Volume, by material and method

C7H5Cl6OSb (P21/m)
- calculated, r2SCAN+rVV10: 16.12 Å³/atom
- lab: 16.57 Å³/atom (123 K, diffraction)

C2H4BrN3 (P21/c)
- calculated, r2SCAN+rVV10: 11.58 Å³/atom
- lab: 12.22 Å³/atom (291 K, diffraction)

TlFeSe2 (C2/m)
- calculated, r2SCAN+rVV10: 25.92 Å³/atom
- calculated, PBE: 27.42 Å³/atom
- calculated, r²SCAN: 27.19 Å³/atom
- lab: 25.75 Å³/atom (diffraction)

U2Fe2Sn (P4/mbm)
- calculated, PET-OMat-S (machine-learned potential): 17.78 Å³/atom
- calculated, r²SCAN: 18.83 Å³/atom
- calculated, MACE-MPA-0 (machine-learned potential): 17.96 Å³/atom
- calculated, PBEsol: 17.05 Å³/atom
- lab: 18.34 Å³/atom (diffraction)